DFT results

formula; space group; case; theory; remark; result; measured
tetragonal CaH₂; P4/nmm; -; r²SCAN+rVV10+SOC; -; volume 12.0 Å³/atom; CaH2 (Pnma): volume 12.25 Å³/atom (150 K, diffraction)
Pd2Ge; P63/mmc; -; r²SCAN; -; formation energy -0.37 eV/atom; -
monoclinic SrO₆Br₂; C2/c; -; PBE0; without LO-TO splitting; highest zone-center phonon frequency 864 cm-1; -
trigonal NiLaO₆Br; P312; ↑↑↓; TASK; -; largest spin moment on one atom 1.731 μB; -
trigonal Pt₂CoTi₃Si₃; P3m1; -; r²SCAN+rVV10; doubtful: the average over energy may be far from the value at the Fermi level itself, and can even change the other way; density of states within about 0.2 eV of the Fermi level 0.529 states/eV per atom; -
cubic InZr₃N; Pm3̄m; uniaxially strained by -2% along [001]; r²SCAN; doubtful; energy relative to the unstrained cell -2.563 meV/atom; -
triclinic InSc₂B₂N₅; P1̄; -; PBEsol; -; computed smallest direct gap 1.268 eV; -
trigonal Al₃Co₄Nb₂; P3̄m1; -; HSE06; doubtful; volume 13.7 Å³/atom; -
monoclinic SmO₂; C2/m; -; PBEsol; -; net magnetic moment 1.67 μB/atom; -
hexagonal LiEuP; P6₃/mmc; -; PET-OMat-S (machine-learned potential); -; bulk modulus 46 GPa; -
rhombohedral Ga₃In₅As₅Sb₃; R3m; ε_biax = +1.2% in the (0001) plane; r²SCAN; doubtful: the differences between the cells may be largely numerical noise or rounding; shortest distance from As to its first shell of neighbours 2.461 Å; -
hexagonal AlTaTi; P6₃/mmc; -; HSE06; doubtful: it includes the strain energy of another functional's geometry; formation energy -0.38 eV/atom; -